Calculated properties

formula  symmetry  case  functional  remark  result  lab value
W3S5Se  -  neutral W vacancy (next to 5 S and 1 Se) in a sheet, 27-atom cell  PBE  doubtful  IP 5.2 eV  -
SnGeO4  Cmmm  -  PBEsol  doubtful  static k value 14  -
MoGeSi  I4mm  (110) surface, 9.3 Å film  MACE-MPA-0 (machine-learned potential)  -  surface formation energy 1.6 J/m²  -
Ba2CaOsO6  Fm-3m  -  revPBE  -  total magnetic moment per atom 0.2 Bohr magnetons per atom  -
NiCu  P-6m2, no. 187  Fe atom occupying a Ni lattice site (site 3 of 3), dopant: Fe, 20%  PBEsol  -  spin polarization near E_F -39.18 %; highest spin moment of any atom 2.291 μ_B  -
(10-10) PtBi₂ surface  P31m, no. 157  thickness t = 17.3 Å  PBEsol  -  electron work function 4.2 eV  -
In₂GaP₃  P3m1, no. 156  Cd atom occupying a Ga lattice site (site 1 of 2), 1/6 substitution  PBEsol  -  cell length a 4.064 Å; cell length c 19.92 Å; average of the 4 shortest interatomic distances from the doping site 2.554 Å; change in average atomic volume 0.825 %  -
(100) BaNi₂P₂ surface  I4/mmm, no. 139  thickness t = 4.0 Å  MACE-MPA-0 (machine-learned potential)  -  surface formation energy 0.8 J/m²  -
HgZn₄Se₄Te  Imm2, no. 44  -  Stillinger-Weber (force field)  without LO-TO splitting  highest Γ-point phonon frequency 325 cm^-1  -
Ge₂SSe  Pmc2₁, no. 26  -  rev-vdW-DF2  -  ΔH_f -0.3 eV/atom  -
(11-20) MoN surface  P6₃/mmc, no. 194  thickness t = 4.3 Å  vdW-DF-cx  doubtful  electronic density of states near the Fermi level (within about 0.2 eV) 0.465 states/eV per atom  -
brezinaite (Cr3S4)  C2/m  (001) surface, 5.4 Å film  PW91  doubtful  surface formation energy 1.2 J/m²  -
CdZnO₂  Pmc2₁, no. 26  -  PBE  -  cell length a 3.440 Å; b-axis length 6.072 Å; cell length c 5.579 Å; ρ 5.979 g cm⁻³; mean distance to the closest neighbouring atom 2.057 Å; average distance from Cd to its 4 nearest neighbors 2.229 Å  -
(001) CoNiSi₂ surface  P2₁, no. 4  thickness t = 13.3 Å  PBEsol  -  electron work function 4.8 eV  -
(0001) hexagonal close-packed Ge surface  -  thickness t = 5.0 Å  LDA  -  surface formation energy 0.4 J/m²  Ge (Fd-3m): surface energy = 1.06 J/m² ({111} implied)
half-Heusler ScNiSb  F-43m, no. 216  -  PBE0  -  calculated maximum gap around the Fermi energy 1.040 eV; calculated occupied-unoccupied gap 1.040 eV  band gap = 0.38 eV (Arrhenius fit of resistivity)
Ge₇Si₃  R3m, no. 160  -  LDA  -  calculated maximum gap around the Fermi energy 0.242 eV; calculated occupied-unoccupied gap 0.242 eV  -
(11-20) FeCoSi₄ surface  R-3m, no. 166  thickness t = 7.6 Å  SevenNet-l3i5 (machine-learned potential)  -  surface formation energy 1.7 J/m²  -
(010) PdNiSi₂ surface  P2₁/m, no. 11  thickness t = 3.4 Å  PBE  -  mean distance to the closest neighbouring atom 2.226 Å; film thickness (nucleus to nucleus) 1.519 Å; separation of the closest pair of atoms 2.184 Å  -
NbMoCN  P3m1  B substituting for C, 1 in 9  PBEsol  -  substitution energy 0.6 eV  -
K₂AgSbCl₆  Fm-3m, no. 225  -  PBEsol+D3  -  ΔH_f -1.6 eV/atom  -
NaSbSe2  C2/m  -  PBEsol  -  cell length a 7.075 Å; b-axis length 4.090 Å; cell length c 7.385 Å; ρ 4.966 g cm⁻³; mean distance to the closest neighbouring atom 2.904 Å; average distance from Se to its 6 nearest neighbors 2.939 Å  NaSbSe2 (β, NaCl type, high-temperature modification, Fm-3m): density = 4.68 g/cm³ (directly measured, not X-ray density)
Li₉Al₄  P-1, no. 2  Hg atom occupying an Al lattice site (site 1 of 2), 1/8 substitution  PBEsol  -  cell length a 4.463 Å; b-axis length 5.331 Å; cell length c 9.538 Å; average of the 14 shortest interatomic distances from the doping site 2.935 Å; change in average atomic volume 0.330 %  -
(100) Sc₄YN₅ surface  C2/m, no. 12  thickness t = 14.1 Å  PET-OMat-S (machine-learned potential)  -  surface formation energy 2.7 J/m²  -
LaIn3  Pm-3m  -  PBEsol  -  electronic density of states near the Fermi level (within about 0.4 eV) 0.450 states/eV per atom  -
(001) HfMo₂Si₆ surface  C222, no. 21  thickness t = 6.5 Å  optB88-vdW  -  electron work function 4.5 eV  -
Li3Sb  Fm-3m  neutral Li vacancy (next to 8 Li), 32-atom cell, Sb-rich  PET-OMat-S (machine-learned potential)  -  energy of formation -0.1 eV  -
NbWMo₂Se₈  Pmm2, no. 25  neutral missing Mo atom (site 2 of 2), 24-atom host supercell, chemical potentials taken from the elemental phases  rev-vdW-DF2  -  energy of formation 5.1 eV  -
Ti₃NbN₄  R-3m, no. 166  W atom occupying a Nb lattice site, 1/4 substitution  LDA  -  cell length a 2.968 Å; cell length c 29.53 Å; average of the 6 shortest interatomic distances from the doping site 2.160 Å; change in average atomic volume -0.361 %  -
SnZnSe₂  R3m, no. 160  ultrathin sheet, 1 layer thick  PBE  -  calculated E_g (direct) 1.337 eV  -
Bi₄O₄TeSe  Cmmm, no. 65  -  PBEsol  -  volume 19 Å^3/atom  -
TiGeO₄  C2/c, no. 15  Nb atom occupying a Ti lattice site, 1/4 substitution  vdW-DF-cx  -  net spin magnetization integrated over the cell 1 μ_B; highest spin moment of any atom 0.294 μ_B  -